Simulation summary

Task: estimate the r2SCAN result for Zr8Mo4CN3 (P-3m1) (at 8 GPa).
Answer: DOS near EF (about ±0.4 eV) 0.863 states/eV per atom

Q: What does MACE-MPA-0 (machine-learned potential) give for GaAlCu2O4 (#164)?
A: The C44 is 35.18 GPa, the ν (Hill average) is 0.314, the longitudinal wave velocity of the polycrystalline aggregate is 6.563 km s⁻¹, the transverse elastic wave velocity in the polycrystal is 3.418 km s⁻¹ and the ΘD (elastic) is 514.1 K.

Task: estimate the GW (G0W0@PBE) result for CuAgO (#67).
Answer: computed E_gap 0.78 eV

Task: estimate the MACE-MPA-0+D3(BJ) (machine-learned potential) result for Zn2MgO3 (#156) (-4.5% biaxial strain parallel to (10-10)).
Answer: V/N 11.6 Å³ per atom

Task: estimate the r2SCAN result for ZrCo2Si2 (#139) (-1.5% biaxial strain parallel to (001)) (remark: doubtful: it includes the strain energy of another functional's geometry).
Answer: strain energy 11.70 meV per atom

Q: What does PBE give for Sn2HfGeO8 (#44)?
A: The V/N is 11.9 Å³ per atom.

Q: What does PBE give for marcasite-type RuSb2 (Pnnm) (-1.2% biaxial strain in the (001) plane)?
A: The length of lattice vector a is 5.946 Å, the cell length b is 6.662 Å, the c-axis lattice parameter is 3.246 Å, the density is 8.900 g/cm³, the ⟨dNN⟩ is 2.620 Å and the shortest bond length from Ru to its first coordination sphere is 2.620 Å.
In experiments on RuSb2 (Pnnm), a = 5.951, b = 6.674, c = 3.179 Å (X-ray diffraction, on the paper's own axes). In experiments on unstrained RuSb2 (loellingite, Pnnm), the density is 9.063 g/cm³ (298 K).

Task: estimate the r²SCAN+D3(BJ)-ATM result for WSiGe (#153) (+1.5% [0001] uniaxial strain).
Answer: V/N 14.1 Å³ per atom

Task: estimate the PBE result for Ga2IrLi (#225).
Answer: length of lattice vector a 6.102 Å, density 9.899 g/cm³ and ⟨dNN⟩ 2.642 Å
In experiments on it, a = 6.004 Å (diffraction).

Task: estimate the HSE06@PBE result for Ga4CaO7 (#15) (-2% [001] uniaxial strain).
Answer: computed E_gap 4.10 eV

Task: estimate the WC result for ordered Al0.25In0.75P (#215).
Answer: min. optical phonon freq. at Γ (imag. as negative) 63.47 cm-1

Q: What does PBE give for CdZnS2 (P3m1) (-1.2% biaxial strain in the (10-10) plane)?
A: The average electron effective mass is 0.15 m₀.

Q: What does PBE give for wurtzite AlAs (#186)?
A: The V/N is 23.5 Å³ per atom.
In experiments on AlAs (F-43m), the volume is 22.67 Å³/atom (diffraction).

Task: estimate the r2SCAN result for Pt3W (#139).
Answer: DOS near EF (about ±0.2 eV) 0.647 states/eV per atom and Fermi-surface average of vF 4.506 10⁵ m/s

Q: What does PBEsol give for Mo2WNbTa2 (#35) (+0.5% biaxial strain parallel to (100))?
A: The DOS near EF (about ±0.2 eV) is 0.664 states/eV per atom, the strain energy is 1.062 meV per atom and the average in-plane normal stress (+ tensile, − compressive) is 2.078 GPa.

Q: What does PET-MAD-S 1.6 (machine-learned potential) give for BiSbTe3 (#9)?
A: The V/N is 35.4 Å³ per atom.

Q: What does PBE give for V6PN2 (#149) (remark: doubtful: the average over energy may be far from the value at the Fermi level itself, and can even change the other way)?
A: The DOS near EF (about ±0.4 eV) is 0.771 states/eV per atom.

Q: What does vdW-DF-C09 give for SnGeSeTe (#31) (under biaxial strain of +3% in the (010) plane, other dimensions fixed) (remark: doubtful)?
A: The average electron effective mass is 0.29 m₀.

Task: estimate the SevenNet-l3i5 (machine-learned potential) result for ordered NiGe0.25Si0.75 (#6) (+2.4% biaxial strain parallel to (010)).
Answer: strain energy 4.095 meV per atom and average in-plane normal stress (+ tensile, − compressive) 2.090 GPa

Q: What does PBEsol give for Ti2AlCuO6 (#146) (-1.5% biaxial strain parallel to (0001)) (remark: doubtful)?
A: The ⟨ε∞⟩ is 9.651 and the isotropically averaged refractive index n(λ → ∞) is 3.107.

Task: estimate the PBE+D3(BJ) result for Cd4S2SeTe (Pm).
Answer: E_form -0.53 eV/atom

Task: estimate the PBEsol result for SnS2 (#227).
Answer: average electron effective mass 0.40 m₀

Q: What does r2SCAN give for ordered Al1.5Ga0.5O3 (#8) (+3% biaxial strain parallel to (010))?
A: The computed E_gap is 4.30 eV.
As measured, Al1.5Ga0.5O3 (alloy, R-3c) has a band gap of 7.88 eV (film, XPS energy-loss onset).

Q: What does MACE-MPA-0+D3(BJ) (machine-learned potential) give for rock-salt RbI (Fm-3m) (at 1 GPa)?
A: The GH is 6.27 GPa, the polycrystalline Young's modulus (Hill) is 16.73 GPa and the relative enthalpy ΔH vs. the P63/mmc polymorph is -30.61 meV per atom.
Measurements on RbI (Fm-3m) at ambient pressure find a shear modulus of 5 GPa and a Young's modulus of 13 GPa (polycrystal, 298 K).

Q: What does PET-OMat-S (machine-learned potential) give for MgTe3 (P-421m)?
A: The GH is 8.61 GPa, the polycrystalline Young's modulus (Hill) is 22.20 GPa, the C11 is 53.54 GPa, the C12 is 25.77 GPa, the C13 is 6.35 GPa and the C33 is 14.61 GPa.

Q: What does PBEsol give for ordered Mg0.5Zn0.5O (#156)?
A: The V/N is 11.9 Å³ per atom.

Q: What does PET-OMat-S (machine-learned potential) give for CdHgBa2O4 (#123) (remark: without LO-TO splitting)?
A: The highest-frequency Γ mode without LO–TO splitting is 584 cm-1.

Task: estimate the r2SCAN result for ordered Hf0.75Ti0.25N (#221).
Answer: DOS near EF (about ±0.2 eV) 0.356 states/eV per atom

Task: estimate the MACE-MPA-0 (machine-learned potential) result for MoN (P63/mmc) (+1% biaxial strain in the (0001) plane).
Answer: V/N 10.1 Å³ per atom
As measured, unstrained MoN (P63mc) has a volume of 10.01 Å³/atom (diffraction).

Task: estimate the PBE result for Al2GaAs3 (#156) (+1.2% biaxial strain parallel to (0001)).
Answer: strain energy 3.093 meV per atom and average in-plane normal stress (+ tensile, − compressive) 1.726 GPa

Q: What does SCAN give for Ca2TiVO6 (P4/mmm) (remark: doubtful: it includes the strain energy of another functional's geometry)?
A: The E_form is -3.24 eV/atom.

Q: What does PBEsol give for Mo3Nb2HfN6 (#187) (P-6m2 ordering, 33% unlike pairs)?
A: The density is 9.923 g/cm³ and the ⟨dNN⟩ is 2.161 Å.